Computed values

When BaCl2 (Pnma) is measured, the volume is 29.24 Å³/atom (diffraction). DFT (PBEsol) gives orthorhombic BaCl2 (space group Pnma, orthorhombic) an average volume per atom of 28.5 A^3/atom. DFT (PBEsol) gives MnCoTe2 (space group Pmma) (-3% biaxial strain in the (001) plane) an average volume per atom of 17.0 A^3/atom. PBE+D3(BJ) gives MoReS8Sn2 (space group P3m1, trigonal) (-1.5% biaxial strain parallel to (0001)) an average volume per atom of 19.1 A^3/atom. DFT (PBE) gives ReO3-type O3W (+2% biaxial strain parallel to (001)) an energy relative to the unstrained structure of 20.88 meV/atom and an average in-plane stress (σxx + σyy)/2 (tensile > 0) of 11.42 GPa. DFT (r2SCAN) gives an ultrathin sheet of ClNZr (+0.75% in-plane uniaxial strain perpendicular to the shortest lattice vector) an energy relative to the unstrained structure of 0.383 meV/atom and a σ2D (uniaxial, tensile positive) of 0.967 N/m. SevenNet-0 (machine-learned potential) predicts that CuO6Si2Sn (space group C2/c, monoclinic) has an average volume per atom of 13.2 A^3/atom. Experimentally, ZrO2 (Fm-3m) has a band gap of 5.8 eV (cubic fluorite, indirect). PBE0 gives cubic ZrO2 (space group Fm-3m) a calculated energy band gap of 5.74 eV. DFT (r2SCAN) predicts that Ba2O9SrTi3 (space group Cmmm, orthorhombic) (uniaxial strain ∥ [100]: +2.4%) has an energy relative to the unstrained structure of 6.225 meV/atom and a σ_uniaxial (tensile > 0) of 6.841 GPa.